Simulation summary

[PET-OMat-S (machine-learned potential)] HfCo₆Si₆ (P6/mmm): single-crystal elastic constant C44 = 106.7 GPa, VRH Poisson's ratio = 0.250, aggregate compressional wave velocity V_P = 7.041 km/s, polycrystalline shear wave velocity = 4.064 km/s, Θ_D (elastic) = 586.9 K
[DFT (r2SCAN)] In₄AsSb₃ (I4̄2m): single-crystal elastic constant C44 = 30.77 GPa, VRH Poisson's ratio = 0.283, empirically predicted hardness H_V = 3.544 GPa, aggregate compressional wave velocity V_P = 3.727 km/s, polycrystalline shear wave velocity = 2.051 km/s, Θ_D (elastic) = 211.2 K
[DFT (PBEsol)] wurtzite indium antimonide: single-crystal elastic constant C44 = 16.42 GPa, VRH Poisson's ratio = 0.298, aggregate compressional wave velocity V_P = 3.501 km/s, polycrystalline shear wave velocity = 1.879 km/s, Θ_D (elastic) = 191.6 K; vs measured: InSb (F-43m): longitudinal speed of sound 3.4 km/s, transverse speed of sound 1.91 km/s (293 K), Debye temperature 207 K; InSb (sphalerite, F-43m): Poisson's ratio 0.27
[DFT (r2SCAN)] wurtzite mercury telluride: single-crystal elastic constant C44 = 11.01 GPa, VRH Poisson's ratio = 0.348, aggregate compressional wave velocity V_P = 2.732 km/s, polycrystalline shear wave velocity = 1.318 km/s, Θ_D (elastic) = 134.0 K; vs measured: HgTe (F-43m): Poisson's ratio 0.344 (isotropic average of measured elastic constants), longitudinal speed of sound 2.76 km/s (298 K); HgTe (sphalerite, F-43m): Debye temperature 141 K
[MACE-MPA-0 (machine-learned potential)] Al₃B₄N₆As (R3m): single-crystal elastic constant C44 = 86.75 GPa, VRH Poisson's ratio = 0.317
[MACE-MPA-0 (machine-learned potential)] Ni2CuAl (I4/mmm): single-crystal elastic constant C44 = 121.7 GPa, VRH Poisson's ratio = 0.312, aggregate compressional wave velocity V_P = 5.904 km/s, polycrystalline shear wave velocity = 3.088 km/s, Θ_D (elastic) = 453.3 K
[PET-OMAD-S (machine-learned potential)] CaRuBN (P4/nmm): single-crystal elastic constant C44 = 73.72 GPa, VRH Poisson's ratio = 0.278, aggregate compressional wave velocity V_P = 6.978 km/s, polycrystalline shear wave velocity = 3.869 km/s, Θ_D (elastic) = 550.4 K
[DFT (r2SCAN)] K₄CdP₂ (R3̄m): single-crystal elastic constant C44 = 5.75 GPa, VRH Poisson's ratio = 0.288, aggregate compressional wave velocity V_P = 3.694 km/s, polycrystalline shear wave velocity = 2.016 km/s, Θ_D (elastic) = 202.6 K
[MACE-MPA-0 (machine-learned potential)] IrNi₅ (P6̄2m): single-crystal elastic constant C44 = 72.85 GPa, VRH Poisson's ratio = 0.320, aggregate compressional wave velocity V_P = 5.475 km/s, polycrystalline shear wave velocity = 2.819 km/s, Θ_D (elastic) = 415.0 K
[DFT (PBEsol)] RbAmO₂F₂ (R3̄m): single-crystal elastic constant C44 = 27.72 GPa, largest atomic spin magnetic moment = 3.393 μB, VRH Poisson's ratio = 0.293, aggregate compressional wave velocity V_P = 3.628 km/s, polycrystalline shear wave velocity = 1.962 km/s, Θ_D (elastic) = 253.4 K
[PET-OMat-S (machine-learned potential)] VMo₂C₂ (R3̄m): single-crystal elastic constant C44 = 94.06 GPa, VRH Poisson's ratio = 0.308, aggregate compressional wave velocity V_P = 7.219 km/s, polycrystalline shear wave velocity = 3.801 km/s, Θ_D (elastic) = 566.7 K
[MACE-MPA-0 (machine-learned potential)] MgAuP (P3m1): single-crystal elastic constant C44 = 9.50 GPa, VRH Poisson's ratio = 0.393
[SevenNet-l3i5 (machine-learned potential)] Ti5MoZn4 (P4/mmm): single-crystal elastic constant C44 = 50.24 GPa, VRH Poisson's ratio = 0.386, aggregate compressional wave velocity V_P = 4.973 km/s, polycrystalline shear wave velocity = 2.145 km/s, Θ_D (elastic) = 287.9 K
[EAM (force field)] CoNi₂Cu₂ (P3̄m1): single-crystal elastic constant C44 = 49.85 GPa, VRH Poisson's ratio = 0.308, aggregate compressional wave velocity V_P = 5.147 km/s, polycrystalline shear wave velocity = 2.712 km/s, Θ_D (elastic) = 401.2 K
[MACE-MPA-0 (machine-learned potential)] CaMnNiP₂ (I4̄m2): single-crystal elastic constant C44 = 71.02 GPa, VRH Poisson's ratio = 0.212, aggregate compressional wave velocity V_P = 5.884 km/s, polycrystalline shear wave velocity = 3.556 km/s, Θ_D (elastic) = 475.1 K
[MACE-MPA-0 (machine-learned potential)] K2Pb2Ge2O7 (P-3): single-crystal elastic constant C44 = 12.93 GPa, VRH Poisson's ratio = 0.287, aggregate compressional wave velocity V_P = 3.533 km/s, polycrystalline shear wave velocity = 1.932 km/s, Θ_D (elastic) = 241.0 K
[PET-OMat-S (machine-learned potential)] LaCoIrGe₂ (I4̄m2): single-crystal elastic constant C44 = 77.25 GPa, VRH Poisson's ratio = 0.263, aggregate compressional wave velocity V_P = 4.534 km/s, polycrystalline shear wave velocity = 2.572 km/s, Θ_D (elastic) = 323.4 K
[PET-OMat-S (machine-learned potential)] CaNiSi₃ (I4mm): single-crystal elastic constant C44 = 59.09 GPa, VRH Poisson's ratio = 0.288, aggregate compressional wave velocity V_P = 6.465 km/s, polycrystalline shear wave velocity = 3.530 km/s, Θ_D (elastic) = 463.2 K
[PET-MAD-S 1.6 (machine-learned potential)] Y₄AgAl₃ (P4/mmm): single-crystal elastic constant C44 = 51.22 GPa, VRH Poisson's ratio = 0.261, aggregate compressional wave velocity V_P = 4.751 km/s, polycrystalline shear wave velocity = 2.700 km/s, Θ_D (elastic) = 311.6 K
[MACE-MPA-0 (machine-learned potential)] NiAs-type magnesium telluride: single-crystal elastic constant C44 = 18.57 GPa, VRH Poisson's ratio = 0.300, aggregate compressional wave velocity V_P = 4.062 km/s, polycrystalline shear wave velocity = 2.169 km/s, Θ_D (elastic) = 241.7 K
[PET-OMat-S (machine-learned potential)] Hf₆CuAs₂ (P6̄2m): single-crystal elastic constant C44 = 83.79 GPa, VRH Poisson's ratio = 0.279, aggregate compressional wave velocity V_P = 4.237 km/s, polycrystalline shear wave velocity = 2.347 km/s, Θ_D (elastic) = 291.1 K
[PET-OMat-S (machine-learned potential)] Hf2TiGe2 (P4/mbm): single-crystal elastic constant C44 = 105.3 GPa, highest Γ-point phonon frequency of the simulation cell = 271.1 cm^-1, VRH Poisson's ratio = 0.260, aggregate compressional wave velocity V_P = 4.811 km/s, polycrystalline shear wave velocity = 2.739 km/s, Θ_D (elastic) = 345.3 K
[DFT (PBEsol)] SrBiO₃ (R3̄): single-crystal elastic constant C44 = 35.20 GPa, VRH Poisson's ratio = 0.325, aggregate compressional wave velocity V_P = 4.740 km/s, polycrystalline shear wave velocity = 2.411 km/s, Θ_D (elastic) = 321.7 K
[DFT (r2SCAN)] Na₂ZnSnS₄ (I4̄2m): single-crystal elastic constant C44 = 3.66 GPa, highest Γ-point phonon frequency of the simulation cell = 343.1 cm^-1, VRH Poisson's ratio = 0.401
[MACE-MPA-0 (machine-learned potential)] ScAgGa (P6̄2m): single-crystal elastic constant C44 = 42.14 GPa, VRH Poisson's ratio = 0.316, aggregate compressional wave velocity V_P = 4.316 km/s, polycrystalline shear wave velocity = 2.239 km/s, Θ_D (elastic) = 281.4 K
[WC] tetragonal silicon disulfide (I4̄2d): single-crystal elastic constant C44 = 36.87 GPa, VRH Poisson's ratio = 0.210, aggregate compressional wave velocity V_P = 4.800 km/s, polycrystalline shear wave velocity = 2.908 km/s, Θ_D (elastic) = 343.9 K
[SevenNet-l3i5 (machine-learned potential)] Ti2Ni2Al (P4/mbm): single-crystal elastic constant C44 = 50.70 GPa, VRH Poisson's ratio = 0.396, aggregate compressional wave velocity V_P = 5.815 km/s, polycrystalline shear wave velocity = 2.411 km/s, Θ_D (elastic) = 337.8 K
[MEAM (force field)] Mn3Co (I4/mmm): single-crystal elastic constant C44 = 65.53 GPa, VRH Poisson's ratio = 0.364, aggregate compressional wave velocity V_P = 5.272 km/s, polycrystalline shear wave velocity = 2.437 km/s, Θ_D (elastic) = 358.0 K
[MACE-MPA-0 (machine-learned potential)] Sc3Pd2Cu (P-3m1): single-crystal elastic constant C44 = 34.27 GPa, VRH Poisson's ratio = 0.321, aggregate compressional wave velocity V_P = 4.663 km/s, polycrystalline shear wave velocity = 2.394 km/s, Θ_D (elastic) = 305.0 K
[MACE-MPA-0 (machine-learned potential)] Zr₄NbGa₃ (I4/mcm): single-crystal elastic constant C44 = 35.12 GPa, VRH Poisson's ratio = 0.292, aggregate compressional wave velocity V_P = 4.918 km/s, polycrystalline shear wave velocity = 2.665 km/s, Θ_D (elastic) = 330.6 K
[PET-MAD-S 1.6 (machine-learned potential)] Ru₃RhPt₂ (P3m1): single-crystal elastic constant C44 = 65.82 GPa, VRH Poisson's ratio = 0.322, aggregate compressional wave velocity V_P = 5.011 km/s, polycrystalline shear wave velocity = 2.570 km/s, Θ_D (elastic) = 353.7 K
[PET-OMat-S+D3(BJ) (machine-learned potential)] BeSe (P-3m1): single-crystal elastic constant C44 = 7.50 GPa, VRH Poisson's ratio = 0.253